Calculated properties

compound, symmetry, method, mean atomic volume [A^3/atom], observed
Ba₂VSi₂O₇Br, No. 100, HSE06, 15.5, -
Cs₂LuAlO₄ (cesium lutetium aluminum oxide), No. 29, r²SCAN, 19.7, -
LiAuSe4, P21/m, r²SCAN+rVV10, 23.2, -
LiYW₂O₈ (lithium yttrium tungstate), No. 15, HSE06, 15.9, -
Li₂MgGeSe₄, No. 31, PBE, 24.9, -
ZnO (zinc oxide), -, PBE, 12.3, "volume = 11.90 Å³/atom (298 K, diffraction)"
HeAl2F6, Fd-3m, r²SCAN, 12.4, -
MgAu(CN)₃, No. 12, r²SCAN, 16.3, -